Compound, Symmetry, Method, Volume [Å³ per atom], measured
CuAgBi2O4, P1, MACE-MPA-0 (machine-learned potential), 19.8, -
thiourea (CH4N2S), Pnma, HSE06+D3, 10.9, volume 11.27 Å³/atom (diffraction)